At the PET-OMat-S (machine-learned potential) level, orthorhombic Ag₂Cd in Immm, #71 (under biaxial strain of -2.4% in the (001) plane) shows a volume of 18.5 Å3/atom. At the PBEsol level, a sheet of As2S3 (+2% uniaxial strain in its plane, at right angles to a shortest lattice vector) (remark: without LO-TO splitting) shows a highest-frequency Γ mode without LO–TO splitting of 398 cm⁻¹. According to GLLB-SC, a two-dimensional structure of PtSe₂ has an effective mass of electrons of 0.30 m₀. At the PBEsol level, monoclinic HfO₄Ti in C2, #5 (under biaxial strain of -2% in the (001) plane) shows a maximum distance from Ti to its first-shell neighbors of 1.980 Å and a lattice strain perpendicular to the (001) planes of 2.760 %. According to B3LYP, zinc-blende CdS in F4̄3m, #216 (+1.5% [001] uniaxial strain) has a theoretical minimum vertical band gap of 2.350 eV. Experiment gives unstrained CdS (sphalerite, F-43m) a band gap of 2.42 eV (298 K). At the PET-MAD-S 1.6 (machine-learned potential) level, HfScW2Mo2 in Imm2 shows a bulk modulus of 164 GPa. At the BLYP level, orthorhombic Al₄Cu₂NiPt in Pmm2, #25 (under +4.5% shear between [001] and [010]) shows a DOS near EF (about ±0.2 eV) of 0.252 states/eV per atom. According to PET-OMAD-S+D3(BJ) (machine-learned potential), scrutinyite (O₂Pb) (under biaxial strain of +1% in the (100) plane) has a volume of 13.6 Å3/atom. Experiment gives unstrained O2Pb (Pbcn) a volume of 13.49 Å³/atom (diffraction). At the r²SCAN0 level, 6H-ZnS in P63mc shows a theoretical VBM–CBM gap of 4.31 eV. Experimentally, it has a band gap of 3.84 eV (6H). At the LDA (VWN) level, a two-dimensional structure of MnPTe₃ shows a DOS near EF (about ±0.2 eV) of 0.876 states/eV per atom, a near-EF spin polarization of -52.96 % and a maximum local spin moment of 1.655 Bohr magnetons. According to Stillinger-Weber (force field), monoclinic Hg₆S₂Se₃Te in C2, #5 (remark: without LO-TO splitting) has a highest-frequency Γ mode without LO–TO splitting of 334 cm⁻¹. At the PET-OMat-S+D3(BJ) (machine-learned potential) level, hexagonal MoO₄W in P6̄m2, #187 shows a G_Hill of 62.17 GPa, a VRH Young's modulus of 161.6 GPa, an elastic modulus C11 of 543.8 GPa, an elastic modulus C12 of 198.9 GPa, an elastic modulus C13 of 7.84 GPa and an elastic modulus C33 of 111.5 GPa. At the LDA level, orthorhombic BaO₂Sr in Imma, #74 (P1̄ site ordering) shows a ΔEf of -2.92 eV per atom. At the PET-OMAD-S (machine-learned potential) level, tetragonal BaCaO₈W₂ in I4̄, #82 (under biaxial strain of -1% in the (001) plane) shows a volume of 14.6 Å3/atom. According to r2SCAN, hexagonal La₂O₃ has a volume of 16.4 Å3/atom. In the lab, La2O3 (Ia-3) shows a volume of 18.62 Å³/atom (diffraction). At the PBEsol level, LuCrO3 in Pnma (remark: not the ground state) shows a lowest zone-center optical phonon frequency (negative if imaginary) of 71.45 cm⁻¹. According to optB88-vdW, rhombohedral InO₃Sc in R3c, #161 has an effective mass of electrons of 0.41 m₀. According to PBEsol, trigonal Hf₂N₃Nb in P3̄m1, #164 (+3% [0001] uniaxial strain) has a volume of 11.2 Å3/atom. At the PBE level, monoclinic GeO₄Zr in P2₁/c, #14 shows a theoretical minimum vertical band gap of 2.388 eV. At the r2SCAN level, rhombohedral CrCsS₂ in R3̄m, #166 shows a magnetic moment of 0.75 μB per atom. At the PBEsol level, hexagonal C₂WZr in P6̄m2, #187 (under biaxial strain of -2% in the (0001) plane) (remark: without LO-TO splitting) shows a highest-frequency Γ mode without LO–TO splitting of 718 cm⁻¹. At the HSE06 level, trigonal MgO₃Zn₂ in P3m1, #156 shows a theoretical VBM–CBM gap of 2.97 eV. Measurements on MgO3Zn2 (alloy, P63mc) find a band gap of 3.99 eV (film, optical transmission). According to PBE, tetragonal Cu₂MgO₄ in I4₁/a, #88 (at 3 GPa) has an a-axis lattice constant of 5.398 Å, a lattice parameter c of 9.371 Å, a density of 5.239 g/cm³, an average nearest-neighbor distance ⟨dNN⟩ of 1.888 Å, a shortest Mg nearest-neighbour distance of 2.188 Å and a maximum distance from Mg to its first-shell neighbors of 2.337 Å. At the SevenNet-0 (machine-learned potential) level, tetragonal Ba₂O₆SnZr in P4/mmm, #123 shows an elastic modulus C44 of 80.86 GPa. At the PBEsol level, orthorhombic BaGe₂HfIn in Cmmm, #65 (remark: doubtful: it includes the strain energy of another functional's geometry) shows a ΔEf of -0.41 eV per atom. At the revTPSS level, trigonal CN₂Nb₂W in P3m1, #156 shows a DOS near EF (about ±0.2 eV) of 0.176 states/eV per atom. According to rVV10, h-BN in P6₃/mmc, #194 (-0.75% [11̄00] uniaxial strain) has a strain energy per atom of 1.348 meV/atom and a σ (uniaxial, tension positive) of -6.220 GPa. At the PBEsol level, L12 Au₃Pd in Pm3̄m, #221 (-3% [001] uniaxial strain) shows a density of 17.76 g/cm³, an average nearest-neighbor distance ⟨dNN⟩ of 2.826 Å, a shortest Pd nearest-neighbour distance of 2.826 Å, a maximum distance from Pd to its first-shell neighbors of 2.889 Å and an average Poisson strain of 1.418 %. At the PBEsol level, 4H diamond (C) in P6₃/mmc, #194 shows a density of 3.548 g/cm³, an average nearest-neighbor distance ⟨dNN⟩ of 1.537 Å, an a-axis lattice constant of 2.506 Å, a lattice parameter c of 8.267 Å and a mean distance between the carbon site and the 4 closest atoms of 1.540 Å. Experimentally, C (phase not stated) has a density of 2250 kg/m³, or 2.25 g/cm³ (293 K, not diamond). At the HSE06@PBE level, orthorhombic GeO₈Si₂Sn in Pmmm, #47 shows a theoretical minimum vertical band gap of 4.053 eV. According to LAK, orthorhombic CoPtRuSi₆ in Imm2, #44 has a volume of 14.3 Å3/atom. At the GFN1-xTB (tight binding) level, trigonal AlGa₂P₃ in P3m1, #156 shows a bulk modulus of 69 GPa.